Calculated properties

When Na₂ThP₂ [P3̄m1] is calculated with PET-OMat-S+D3(BJ) (machine-learned potential) (remark: without LO-TO splitting), the highest Γ-point phonon frequency is 263 1/cm.

We ran MACE-MPA-0 (machine-learned potential) on NbIrZn [Cmcm] (remark: without LO-TO splitting) and found that its highest Γ-point phonon frequency is 252 1/cm.

When Sn₄CGe₃ [P4̄m2] is calculated with GFN1-xTB (tight binding) (remark: without LO-TO splitting), the highest Γ-point phonon frequency is 484 1/cm.

We ran HSE06 on CaYCuAl [F4̄3m] (constrained to the CaYCuGa lattice) (remark: without LO-TO splitting) and found that its highest Γ-point phonon frequency is 253 1/cm.

We ran PBEsol on Cs₂TeCl₄I₂ [I4/mmm] (external pressure of 4.5 GPa) (remark: without LO-TO splitting) and found that its highest Γ-point phonon frequency is 286 1/cm.

We ran r2SCAN on Nb₅Pd [Cmmm] (-1% equibiaxial strain in (010)) (remark: without LO-TO splitting) and found that its highest Γ-point phonon frequency is 246 1/cm.

We ran PBEsol on NbIr₃ [P6₃/mmc] (constrained to the WIr₃ lattice) (remark: without LO-TO splitting) and found that its highest Γ-point phonon frequency is 240 1/cm.

When pyrite-type MgO₂ (-1% equibiaxial strain in (001)) is calculated with r2SCAN (remark: without LO-TO splitting), the highest Γ-point phonon frequency is 917 1/cm.

When AuCuF6 [R-3] (+1.5% shear strain between [0001] and [11-20]) is calculated with r2SCAN (remark: without LO-TO splitting), the highest Γ-point phonon frequency is 561 1/cm.

We ran PBEsol on Ni₂AgSn₂ [P3m1] (remark: without LO-TO splitting) and found that its highest Γ-point phonon frequency is 243 1/cm.

We ran PBEsol on Ge₅SSe₃Te [R3m] (-0.5% equibiaxial strain in (0001)) (remark: doubtful: it relaxed to a cell whose proportions differ from the given one's by over 8%; without LO-TO splitting) and found that its highest Γ-point phonon frequency is 237 1/cm.

We ran PBEsol on NbTi₂ [Fd3̄m] (remark: without LO-TO splitting) and found that its highest Γ-point phonon frequency is 347 1/cm.

We ran r2SCAN on MnFe₂Ni [I4/mmm] (-1% equibiaxial strain in (001)) (remark: doubtful: it relaxed to a cell whose proportions differ from the given one's by over 8%; without LO-TO splitting) and found that its highest Γ-point phonon frequency is 304 1/cm.

When trigonal Se is calculated with r2SCAN+D3(BJ) (remark: without LO-TO splitting), the highest Γ-point phonon frequency is 235 1/cm. As measured, Se (P3121) has a highest zone-centre phonon of 237 cm⁻¹ (trigonal selenium, single crystal, A1, Raman).

We ran PBEsol on YZrNb₂Ge₂ [P4mm] (remark: without LO-TO splitting) and found that its highest Γ-point phonon frequency is 271 1/cm.

When Cd₄Bi [P3̄m1] (constrained to the In₄Bi lattice) is calculated with r2SCAN (remark: without LO-TO splitting), the highest Γ-point phonon frequency is 98 1/cm.

When anti-NiAs-type NbN is calculated with r2SCAN (remark: without LO-TO splitting), the highest Γ-point phonon frequency is 664 1/cm.

We ran PBEsol on Mg3Pt4Zn [I4/mmm] (remark: without LO-TO splitting) and found that its highest Γ-point phonon frequency is 342 1/cm.

When Cd₄Co [I4/m] (+2.25% equibiaxial strain in (001)) is calculated with PBEsol (remark: without LO-TO splitting), the highest Γ-point phonon frequency is 206 1/cm.

When W2N3 [P63/mmc] is calculated with r2SCAN+D3(BJ) (remark: without LO-TO splitting), the highest Γ-point phonon frequency is 717 1/cm.

We ran SevenNet-l3i5 (machine-learned potential) on RuIrGe₂ [Pmc2₁] (remark: without LO-TO splitting) and found that its highest Γ-point phonon frequency is 264 1/cm.

We ran r2SCAN on Sr₂AuO₂Br [R3̄m] (remark: without LO-TO splitting) and found that its highest Γ-point phonon frequency is 595 1/cm.

We ran PBEsol on LaZn₃Si [I4mm] (remark: without LO-TO splitting) and found that its highest Γ-point phonon frequency is 313 1/cm.

We ran SevenNet-l3i5 (machine-learned potential) on Ba₂SrPbPt₂O₆ [Cm] (-1.6% equibiaxial strain in (010)) (remark: without LO-TO splitting) and found that its highest Γ-point phonon frequency is 509 1/cm.

When RbK₃Na₂As₂ [P3m1] (under uniaxial strain of -2% in the [112̄0] direction) is calculated with PBEsol (remark: without LO-TO splitting), the highest Γ-point phonon frequency is 171 1/cm.

When RbLiH₂I₄ [I222] is calculated with HISS (remark: without LO-TO splitting), the highest Γ-point phonon frequency is 664 1/cm.

When Sc₃SbTe₂ [Immm] is calculated with PBEsol (remark: without LO-TO splitting), the highest Γ-point phonon frequency is 227 1/cm.

When hexagonal-diamond Ge (under uniaxial strain of -2% in the [11̄00] direction) is calculated with GFN1-xTB (tight binding) (remark: without LO-TO splitting), the highest Γ-point phonon frequency is 239 1/cm. When unstrained Ge (4-layer polytype, P63/mmc) is measured, the highest zone-centre phonon is 299 cm⁻¹ (powder, Raman).

We ran r2SCAN on CsO [Cmce] (under uniaxial strain of +2.25% in the [010] direction) (remark: without LO-TO splitting) and found that its highest Γ-point phonon frequency is 820 1/cm. Experimentally, unstrained CsO (Immm) has a highest zone-centre phonon of 742 cm⁻¹ (by Raman scattering).

We ran PBEsol on Rb₂CaCl₂I₂ [I4/mmm] (-1% equibiaxial strain in (001)) (remark: without LO-TO splitting) and found that its highest Γ-point phonon frequency is 298 1/cm.

We ran HSE06 on Cs₄SiGeS₆ [Cm] (external pressure of 2 GPa) (remark: without LO-TO splitting) and found that its highest Γ-point phonon frequency is 599 1/cm.

We ran r2SCAN+D3(BJ) on α-BeO (under uniaxial strain of +2% in the [11̄00] direction) (remark: without LO-TO splitting) and found that its highest Γ-point phonon frequency is 895 1/cm. Measurements on unstrained BeO (bromellite, P63mc) find a highest zone-centre phonon of 1097 cm⁻¹ (Raman).